{"formula": "Mg3Zn2O5", "sg": "C2/m", "case": "-1.5% biaxial strain in the (010) plane", "xc": "HSE06", "remark": "without LO-TO splitting", "highest zone-center phonon [cm-1]": 594}
{"formula": "Sn2TiS3Se3", "sg": "P3m1", "xc": "r2SCAN+rVV10", "elastic constant C13 [GPa]": 11.37, "elastic constant C33 [GPa]": 31.08, "elastic constant C44 [GPa]": 8.89, "Poisson's ratio (Hill average)": 0.243}
{"formula": "CsSnF2Br", "sg": "Cm", "case": "+0.75% [010] uniaxial strain", "xc": "GGA-PBEsol", "longest distance from Sn to its first shell of neighbours [Å]": 2.060, "mean transverse strain [%]": -0.095}
{"formula": "CuAu-ordered GaAlN2", "case": "under 2.5 GPa pressure", "xc": "HSE06", "theoretical band gap [eV]": 4.28}
{"formula": "Sr3AsClBr2", "sg": "P4/mmm", "xc": "GGA-PBEsol", "hole mass (harmonic mean over directions) [m_e]": 0.355, "shear modulus (Hill average) [GPa]": 20.84, "Young's modulus (Hill average) [GPa]": 51.73, "elastic constant C11 [GPa]": 83.45, "elastic constant C12 [GPa]": 9.65}
{"formula": "LiLuS2", "sg": "I41/amd", "xc": "SCAN+rVV10", "formation energy [eV/atom]": -2.13}
{"formula": "Mg2CdZn3Te6", "sg": "P3m1", "case": "+2.4% isotropic strain within the (0001) plane", "xc": "ωB97X", "theoretical band gap [eV]": 5.90}
{"formula": "CaScCu2Ga2", "sg": "P-3m1", "xc": "LDA", "lowest optical phonon at the zone centre (negative if imaginary) [cm⁻¹]": 101.4}
{"formula": "Co2FeZn", "sg": "P4/mmm", "xc": "r²SCAN", "volume [Å³/atom]": 11.6}
{"formula": "GaAl5N6", "sg": "P3m1", "case": "-3% [0001] uniaxial strain", "xc": "DD-RSH-CAM", "theoretical smallest direct gap [eV]": 5.575}
{"formula": "Nb2AlC", "sg": "R-3m", "case": "-1.5% isotropic strain within the (0001) plane", "xc": "PET-MAD-S 1.6 (machine-learned potential)", "lowest optical phonon at the zone centre (negative if imaginary) [cm⁻¹]": 175.9}
{"formula": "Zr2CSi", "sg": "Pmn21", "xc": "LDA", "density of states within about 0.2 eV of the Fermi level [states/eV per atom]": 0.330}
{"formula": "In5AlAs3Bi3", "sg": "P3m1", "case": "-2% [11-20] uniaxial strain", "xc": "r²SCAN", "remark": "doubtful: two programs disagree under PBEsol", "lattice constant c [Å]": 22.18}
{"formula": "BeCdGeSO3", "sg": "P1", "xc": "HSE06", "remark": "doubtful: the cell and its end members may not have kept one structure", "energy of mixing from BeCdGeO4 and BeCdGeS4 in the I-4 structure [meV/atom]": 7.873}
{"formula": "AgAlSTe", "sg": "Cc", "xc": "PET-MAD-S 1.6 (machine-learned potential)", "formation energy [eV/atom]": -0.66}
{"formula": "MnTe2", "sg": "P-3m1", "xc": "PBEsol+DMFT", "largest lasting moment of a d shell in the paramagnet [μB]": 3.798, "largest instantaneous moment of a d shell [μB]": 3.964}
{"formula": "NaCl-type WN", "xc": "LDA", "volume [Å³/atom]": 9.8, "measured": "WN (P-6m2): volume 10.23 Å³/atom (diffraction)"}
{"formula": "γ-H4NBr", "sg": "P4/nmm", "case": "+1.5% uniaxial strain along [100]", "xc": "rVV10", "remark": "without LO-TO splitting", "highest zone-center phonon [cm-1]": 3139, "measured": "unstrained H4NBr (phase II, disordered cubic (CsCl type), P-43m): highest zone-centre phonon 3135 cm⁻¹ (single crystal, 300 K, F2 N-H stretch (nu3), highest Raman-active fundamental, Raman scattering)"}
{"formula": "NbRhSb", "sg": "F-43m", "xc": "HISS", "magnetic moment [μB/atom]": 0.33}
{"formula": "Hf2ZrCN2", "sg": "P3m1", "case": "[11-20] axis strained by +3%, remaining dimensions unchanged", "xc": "GGA-PBEsol", "density of states within about 0.2 eV of the Fermi level [states/eV per atom]": 0.273, "energy relative to the unstrained cell [meV/atom]": 15.60, "uniaxial stress, positive in tension [GPa]": 13.60}
{"formula": "ZnPbAsSb", "sg": "Cc", "xc": "vdW-DF-C09", "formation energy [eV/atom]": 0.12}
{"formula": "Ta3NbRh4In2", "sg": "Amm2", "case": "+0.8% isotropic strain within the (010) plane", "xc": "PET-OMAD-S (machine-learned potential)", "lowest optical phonon at the zone centre (negative if imaginary) [cm⁻¹]": 86.38}
{"formula": "IrPd3", "sg": "Pm-3m", "xc": "GGA-PBEsol", "bulk modulus [GPa]": 249}
{"formula": "FeIr3", "sg": "P4/mmm", "xc": "LDA", "magnetic moment [μB/atom]": 0.00}
{"formula": "ilmenite CdSnO3", "sg": "R-3", "case": "+1.5% uniaxial strain along [11-20]", "xc": "r²SCAN", "remark": "without LO-TO splitting", "highest zone-center phonon [cm-1]": 618}
{"formula": "BaHBr2", "sg": "P2/m", "xc": "r2SCAN+D4", "mean electronic relative permittivity": 3.165, "long-wavelength refractive index (mean over directions)": 1.779}
{"formula": "Pt2CuGa", "sg": "Cmmm", "xc": "r²SCAN", "volume [Å³/atom]": 14.0}
{"formula": "NaPt2Se3", "sg": "R-3m", "xc": "LDA", "volume [Å³/atom]": 21.8}
{"formula": "C2H3CuClN", "sg": "P21/m", "case": "on the lattice of C2H3AuClN", "xc": "rVV10", "remark": "without LO-TO splitting", "highest zone-center phonon [cm-1]": 3022}
{"formula": "Zr2NbN3", "sg": "P-3m1", "xc": "GGA-PBEsol", "density of states within about 0.2 eV of the Fermi level [states/eV per atom]": 0.360, "Drude plasma energy (mean over directions) [eV]": 8.046, "Drude plasma energy (in the basal plane) [eV]": 8.216, "Drude plasma energy (along c) [eV]": 7.696, "resistivity times mean free path, ρλ (mean over directions) [10⁻¹⁶ Ω m²]": 6.983, "resistivity times mean free path, ρλ (in the basal plane) [10⁻¹⁶ Ω m²]": 6.543}
{"formula": "MgPd4Zn2Ga", "sg": "P4/mmm", "xc": "LDA", "density of states within about 0.2 eV of the Fermi level [states/eV per atom]": 0.297}
{"formula": "Pb5SnS5Se", "sg": "P3m1", "case": "+2.4% biaxial strain in the (0001) plane", "xc": "PET-MAD-S 1.6 (machine-learned potential)", "lowest optical phonon at the zone centre (negative if imaginary) [cm⁻¹]": -25.92}